{"compound": "Sr3V2O8", "space_group": "C2", "system": "(100) surface, 8.7 Å film", "method": "DFT-r2SCAN", "calculated direct band gap [eV]": 3.474, "experiment": "bulk Sr3V2O8 (R-3m): band gap = 3.45 eV (powder, 295 K, UV-visible diffuse reflectance)"}
{"compound": "(11-20)-oriented rhombohedral AlZnAsSe surface", "space_group": "R3m, no. 160", "system": "6.0 Å thin film", "method": "HSE12s", "calculated direct band gap [eV]": 1.698}
{"compound": "(1 1 0)-oriented orthorhombic Bi3AgO4Br2 surface", "space_group": "Amm2, no. 38", "system": "7.8 Å thin film", "method": "vdW-DF3-opt1", "calculated direct band gap [eV]": 1.706}
{"compound": "(0 1 0)-oriented monoclinic Zn2Ba2PAsO surface", "space_group": "Cm, no. 8", "system": "10.1 Å thin film", "method": "DFT-HSE06", "calculated direct band gap [eV]": 1.664}
{"compound": "(11-20)-oriented rhombohedral Sn2Cd2MgSe5 surface", "space_group": "R3m, no. 160", "system": "4.1 Å thin film", "method": "DFT-r2SCAN", "calculated direct band gap [eV]": 2.403}
{"compound": "(1 0 0)-oriented tetragonal Sc2KRbAs2O surface", "space_group": "I4mm, no. 107", "system": "8.7 Å thin film", "method": "HSE12s", "calculated direct band gap [eV]": 0.507}
{"compound": "beta-As2Te3", "space_group": "R-3m", "system": "sheet, 2 layers", "method": "HISS+SOC", "calculated direct band gap [eV]": 0.729, "directionally averaged hole effective mass (harmonic mean) [mₑ]": 0.294, "experiment": "bulk As2Te3 (monoclinic, C2/m): band gap = 1.0 eV (0 K)"}
{"compound": "monoclinic Sn2TeSe6", "space_group": "C2/m, no. 12", "system": "2D sheet, N = 2 layers", "method": "HSE06+D3", "calculated direct band gap [eV]": 1.608}
{"compound": "CaSnO3", "space_group": "Pnma", "system": "(100) surface, 11.4 Å film", "method": "DFT-PBEsol", "calculated direct band gap [eV]": 1.637}
{"compound": "(0 0 1)-oriented monoclinic MoCs2O2S2 surface", "space_group": "C2/c, no. 15", "system": "8.7 Å thin film", "method": "SG4", "calculated direct band gap [eV]": 2.701}
{"compound": "(1 0 0)-oriented orthorhombic TlCs2Sb surface", "space_group": "Imm2, no. 44", "system": "9.2 Å thin film", "method": "DFT-r2SCAN", "calculated direct band gap [eV]": 1.000}
{"compound": "Ca2BiF", "space_group": "P21/c", "system": "(001) surface, 6.9 Å film", "method": "DFT-HSE06", "calculated direct band gap [eV]": 1.468}
{"compound": "monoclinic W2Se3Te", "space_group": "P2/m, no. 10", "system": "2D sheet, 1 ML", "method": "sX-LDA", "calculated direct band gap [eV]": 1.628}
{"compound": "Pb5CdSe6", "space_group": "C2/m", "system": "(010) surface, 6.4 Å film", "method": "DFT-HSE06", "calculated direct band gap [eV]": 0.528}
{"compound": "(0 1 0)-oriented monoclinic Zn2CdS3 surface", "space_group": "Cc, no. 9", "system": "17.6 Å thin film", "method": "SOGGA", "calculated direct band gap [eV]": 1.788}
{"compound": "monoclinic GeSi2", "space_group": "P21/m, no. 11", "method": "DFT-HSE06", "calculated direct band gap [eV]": 1.196}
{"compound": "(0 1 0)-oriented monoclinic La4N2SSe2 surface", "space_group": "C2/m, no. 12", "system": "8.0 Å thin film", "method": "DFT-r2SCAN", "calculated direct band gap [eV]": 1.338}
{"compound": "(1 1 0)-oriented titanium dioxide-II surface", "space_group": "Pbcn, no. 60", "system": "10.5 Å thin film", "method": "HISS", "calculated direct band gap [eV]": 5.080, "experiment": "bulk TiO2 (anatase, I41/amd): smallest direct gap = 3.5 eV"}
{"compound": "ZrPt2Se5Te", "space_group": "Cm", "method": "HSEsol", "calculated direct band gap [eV]": 1.054}
{"compound": "(11-20)-oriented hexagonal LiKS surface", "space_group": "P63/mmc, no. 194", "system": "4.2 Å thin film", "method": "BEEF-vdW", "calculated direct band gap [eV]": 1.776}
{"compound": "Pb4CdS5", "space_group": "Immm", "method": "HISS", "calculated direct band gap [eV]": 1.439, "directionally averaged hole effective mass (harmonic mean) [mₑ]": 0.290}
{"compound": "(1 1 0)-oriented orthorhombic CdCu2SiS2Te2 surface", "space_group": "Fmm2, no. 42", "system": "11.5 Å thin film", "method": "HSEsol", "calculated direct band gap [eV]": 1.949}
{"compound": "rhombohedral PtSSe", "space_group": "R-3m, no. 166", "system": "2D sheet, N = 2 layers", "method": "HSE06+D3", "calculated direct band gap [eV]": 2.158}
{"compound": "Ga3N2P", "space_group": "P3m1", "system": "(11-20) surface, 10.2 Å film", "method": "DFT-HSE06", "calculated direct band gap [eV]": 0.983}